Simulation summary

hybrid DFT (HSE06) run on ilmenite ferrous titanate finished: max. atomic moment = 3.45 Bohr magnetons, saturation magnetization = 0.00 T, energy of the lowest non-ferromagnetic order relative to the ferromagnetic state = -8 meV per magnetic atom [lab value: ordered moment = 4 μB (ilmenite, for Fe)]
r²SCAN+U run on LiMo2(PO4)3 (C2) finished: max. atomic moment = 1.11 Bohr magnetons, saturation magnetization = 0.00 T, energy of the lowest non-ferromagnetic order relative to the ferromagnetic state = -5 meV per magnetic atom
DFT (r2SCAN) run on L12 CoNi3 finished: max. atomic moment = 2.08 Bohr magnetons, saturation magnetization = 1.14 T, absolute DOS spin polarization at EF = 80 %, energy of the lowest non-ferromagnetic order relative to the ferromagnetic state = 70 meV per magnetic atom [lab value: Co0.25Ni0.75 (alloy, Fm-3m): saturation moment per atom = 0.89 μB; CoNi3 (Fm-3m): ordered moment = 1.9 μB (for Co, neutron diffraction)]
DFT (r2SCAN) run on Cu2Sb-type manganese aluminum germanide finished: max. atomic moment = 2.56 Bohr magnetons, saturation magnetization = 0.62 T, absolute DOS spin polarization at EF = 45 %, energy of the lowest non-ferromagnetic order relative to the ferromagnetic state = 24 meV per magnetic atom [lab value: ordered moment = 1.4 μB (powder, for Mn, neutron diffraction), saturation magnetisation = 0.36 T]
DFT (r2SCAN) run on MgFeIr intermetallic (Imma) finished: max. atomic moment = 3.06 Bohr magnetons, saturation magnetization = 0.00 T, absolute DOS spin polarization at EF = 0.00 %, energy of the lowest non-ferromagnetic order relative to the ferromagnetic state = -106 meV per magnetic atom
DFT (r2SCAN) run on Li4MnFe3(BO3)4 (P1) finished: max. atomic moment = 4.05 Bohr magnetons, saturation magnetization = 0.00 T, energy of the lowest non-ferromagnetic order relative to the ferromagnetic state = -5 meV per magnetic atom
r²SCAN+U run on titanium vanadium oxide Ti3VO8 (C222) (remark: the magnetic order is undecided) finished: max. atomic moment = 0.78 Bohr magnetons, saturation magnetization = 0.08 T, energy of the lowest non-ferromagnetic order relative to the ferromagnetic state = 0.0 meV per magnetic atom
DFT (r2SCAN) run on La4Ge2Bi (I-42d) (remark: the magnetic order is undecided) finished: max. atomic moment = 0.07 Bohr magnetons, saturation magnetization = 0.04 T, absolute DOS spin polarization at EF = 32 %, energy of the lowest non-ferromagnetic order relative to the ferromagnetic state = 2 meV per magnetic atom